We ran r²SCAN on Ga4 V2 Y1 (I4/mmm) and found that its volume is 17 Å^3/atom. When F6 Ir1 Na2 (P-31m) is calculated with r²SCAN, the volume is 13 Å^3/atom. We ran r2SCAN+rVV10 on Cs3 I1 O1 (P63/mmc) and found that its volume is 39 Å^3/atom. When Au3 Rh1 Zr2 (P4mm) is calculated with r²SCAN, the volume is 18 Å^3/atom. We ran r²SCAN on pseudobrookite-type Ga2TiO5 and found that its volume is 11 Å^3/atom. We ran r²SCAN on Al5 Nb1 Ti2 (I4/mmm) and found that its volume is 16 Å^3/atom. We ran HSE06 on B1 O3 Y1 (R-3c) and found that its volume is 12 Å^3/atom. In the lab, B1 O3 Y1 (Cmcm) shows a volume of 10.89 Å³/atom (diffraction). When Ga1 La2 Ni1 (P21/m) is calculated with r2SCAN+rVV10, the volume is 25 Å^3/atom. When TiNb2C3 (C2/c) is calculated with r²SCAN, the volume is 11 Å^3/atom. When Al9 Co3 Nd2 (Cmcm) is calculated with r²SCAN, the volume is 16 Å^3/atom. We ran r²SCAN on K2NiF4-type Ba2SnO4 and found that its volume is 17 Å^3/atom. When it is measured, the volume is 16.17 Å³/atom (diffraction). When Rh7 Sb6 Tb4 (Im-3m) is calculated with r²SCAN, the volume is 20 Å^3/atom. We ran r2SCAN+U+rVV10 on Br1 Fe1 O1 (Pmmn) and found that its volume is 18 Å^3/atom. When SrMnN2 (Pbca) is calculated with r²SCAN, the volume is 14 Å^3/atom. We ran r²SCAN on Ag2Au2In (C2/m) and found that its volume is 18 Å^3/atom. When Al2 B2 O7 Pb1 (R32) is calculated with r²SCAN, the volume is 14 Å^3/atom.